First-principles data

r2SCAN+rVV10 run on beta-krypton difluoride finished: formation energy = -0.09 eV per atom; vs experiment: KrF2 (solid): formation enthalpy 15.5 kJ/mol (298 K)
r2SCAN run on AsBaK (F-43m) finished: maximum zone-centre phonon frequency ω_max of the modelled cell = 138.5 1/cm
PBEsol run on Ta2CuAs4 (P-4m2) finished: V/N = 17.0 Å3/atom
r2SCAN run on AgAlSc (P-6m2) finished: resistivity–mean free path product in the basal plane = 14.93 10⁻¹⁶ Ω m², ρλ along the c-axis = 6.866 10⁻¹⁶ Ω m²
HSE06 run on Ta2V3Fe (R-3m) finished: V/N = 14.2 Å3/atom
PET-MAD-S 1.6 (machine-learned potential) run on Mo2N4NbRu (P3m1) finished: V/N = 10.2 Å3/atom
PBEsol run on Sr2SeTe (R-3m) finished: calculated minimum direct energy gap = 2.272 eV
PBEsol+U run on NbO10TaV2 (Amm2) finished: calculated band gap Eg = 1.60 eV
PBEsol run on FO3TeTl (P21/m) finished: average electronic part of the relative permittivity = 4.554, n∞ (orientational average) = 2.134
r2SCAN run on As4GaIn6P3 (R3m) finished: formation energy = -0.38 eV per atom
HSE06+D3(BJ) run on 3R-tungsten diselenide finished: calculated minimum direct energy gap = 2.273 eV; vs experiment: WSe2 (P63/mmc): smallest direct gap 1.62 eV (300 K, piezoreflectance)
r2SCAN+rVV10 run on MgGa2Se4 (magnesium gallium selenide) (R-3m) (remark: doubtful: it includes the strain energy of another functional's geometry) finished: formation energy = -0.91 eV per atom